Tersoff (force field) predicts that Ge2Si3 (space group C2/m) (+2% biaxial strain in the (001) plane) has an energy relative to the unstrained structure of 8.634 meV atom⁻¹ and an average in-plane stress (σ$_{xx}$ + σ$_{yy}$)/2 (tensile > 0) of 3.209 GPa.
PBE+U predicts that orthorhombic Cr$_{4}$O$_{15}$Pb$_{5}$Zr (space group Cmm2, no. 35) has a highest spin moment of any atom of 2.900 μ_B.
PW91 gives orthorhombic Al$_{3}$As$_{2}$P (space group Cmc2$_{1}$, no. 36) (remark: doubtful) a m$_{e}$* of 0.31 m_0.
GGA-PBEsol predicts that tetragonal Ba$_{2}$CaS$_{6}$W (space group I4/m, no. 87) (remark: doubtful: the gap is so narrow that the bands may be inverted) has a harmonic mean of the directional hole effective masses of 0.357 m_0.
GGA-PBEsol gives Ce2SrPbO6 (space group R3) a volume of 16.1 Å^3/atom.
LDA predicts that LuCu4Al8 (space group I4/mmm) (-0.5% biaxial strain in the (001) plane) has a N(E) within ~0.4 eV of E$_{F}$ of 0.265 states/eV per atom.
LAK gives orthorhombic BaO$_{2}$ (space group Pnma, no. 62) a relative total energy (I4/mmm phase taken as zero) of 24.26 meV atom⁻¹.
PBE+D3(BJ) predicts that HfTe5 (space group Cmcm) has a volume of 32.1 Å^3/atom. As measured, it has a volume of 32.95 Å³/atom (diffraction).
WC predicts that tetragonal NbSi$_{4}$Ti (space group I4/mmm, no. 139) has a N(E) within ~0.2 eV of E$_{F}$ of 0.644 states/eV per atom.
PET-OMat-S (machine-learned potential) gives tetragonal ordered AlP$_{0.6}$As$_{0.4}$ (space group I$\bar{4}$m2, no. 119) a volume of 21.9 Å^3/atom.
rev-vdW-DF2 predicts that Pb2InVO6 (space group Pmm2) (+1% biaxial strain in the (001) plane) has an energy relative to the unstrained structure of 1.260 meV atom⁻¹ and an average in-plane stress (σ$_{xx}$ + σ$_{yy}$)/2 (tensile > 0) of 1.435 GPa.
PET-OMat-S (machine-learned potential) gives ZrTi2PdSi4 (space group Pm) a formation energy per atom of -0.62 eV/atom.
PET-OMAD-S (machine-learned potential) predicts that cubic PtSi (space group P2$_{1}$3, no. 198) has a volume of 14.6 Å^3/atom. In the lab, PtSi (Pnma) shows a volume of 14.79 Å³/atom (diffraction).
GFN1-xTB (tight binding) gives tetragonal ordered Ga$_{0.5}$Al$_{0.5}$As (space group P$\bar{4}$m2, no. 115) a volume of 22.8 Å^3/atom.
GGA-PBE gives trigonal AgO$_{2}$Sc (space group P3m1, no. 156) a lowest zone-centre optic mode frequency (negative when imaginary) of 45.85 cm^-1.
GGA-PBEsol predicts that InBPAs (space group Pm) has a ρ of 5.122 g/cm³, a mean nearest-neighbour distance of 2.192 Å, a cell parameter a of 6.724 Å, a b-axis length of 3.641 Å, a unit-cell parameter c of 6.729 Å and a lattice parameter β (conventional cell) of 114.3 °.